Calculated properties

1. Co5FeGa2Ti4 in #38: DFT (r2SCAN) (remark: doubtful: it includes the strain energy of another functional's geometry) energy relative to the composition-weighted average of Ti2Fe3Ga and Ti2Co3Ga in their P63/mmc forms -25.75 meV atom⁻¹
2. antiferrodistortive O3SrTi: AM05 cell volume per atom 11.9 A^3/atom [experiment: volume = 11.84 Å³/atom (diffraction)]
3. ordered Ga0.5Al0.5Sb(11-20) in #160, film thickness 8.8 Å: DFT (LDA) E_vac − E_VBM 4.91 eV
4. NiPtSi2(110) in #99, film thickness 9.2 Å: SevenNet-l3i5 (machine-learned potential) specific surface energy 0.78 J m⁻²
5. ordered ZrGe0.5Si0.5O4 in #82, neutral zirconium vacancy (site 1 of 2), supercell size: 24 atoms: DFT (r2SCAN) M_tot per cell 4 μ_B, maximum atom-resolved spin moment 0.551 μ_B
6. In3P2Sb in #156, neutral phosphorus self-interstitial, +2% equibiaxial strain in (0001) ∥ cubic {111}, supercell size: 24 atoms, pure elemental reservoirs: DFT (r2SCAN) (remark: doubtful: it includes the strain energy of another functional's geometry) defect formation enthalpy ΔHf 2.60 eV
7. CIn2S in #160, neutral indium vacancy (4-fold site), supercell size: 28 atoms: DFT (PBEsol) (remark: doubtful: the moment doesn't fit the electron count, so bands are partly filled on this k-mesh) M_tot per cell 1.222 μ_B, maximum atom-resolved spin moment 0.627 μ_B
8. AuCdSn2 in P-3m1, Mg substituting for Cd, 1 in 9: DFT (PBEsol) a 4.488 Å, c-axis length 5.587 Å, average distance from the dopant site to its 8 nearest neighbors 2.982 Å, atomic volume change ΔΩ/Ω0 -0.261 %
9. BiLiO3 in #148: DFT (PBE) cell volume per atom 13.0 A^3/atom
10. Ge3Si2Sn in #156: MACE-MPA-0 (machine-learned potential) cell volume per atom 24.1 A^3/atom
11. As2O5 in Fdd2, neutral O vacancy (site 3 of 3), 28-atom cell, O-rich: revPBE (remark: doubtful: it includes the strain energy of another functional's geometry) defect formation enthalpy ΔHf 1.72 eV
12. ordered Cd0.5Hg0.5S(100) in #29, film thickness 3.6 Å: r2SCAN+D3(BJ) E_vac − E_VBM 5.74 eV
13. IPZr, two-dimensional crystal: DFT (PBEsol) computed widest gap in the density of states around EF 1.598 eV, computed HOMO-LUMO energy gap ΔEHL 1.598 eV
14. RuNiAl2 in P4/mmm: DFT (PBE) (remark: doubtful: it includes the strain energy of another functional's geometry) E_f -0.68 eV per atom
15. BInN4Sc2(010) in #8, film thickness 8.6 Å: DFT (PBE) (remark: doubtful: the cells may differ in a second way, such as a distortion that only some of them made, so their differences needn't come from the stated change) E_vac − E_VBM 3.98 eV
16. ordered ZnSe0.5Te0.5 in #156: MACE-MPA-0 (machine-learned potential) (remark: without LO-TO splitting) highest Γ-point phonon frequency 190 cm⁻¹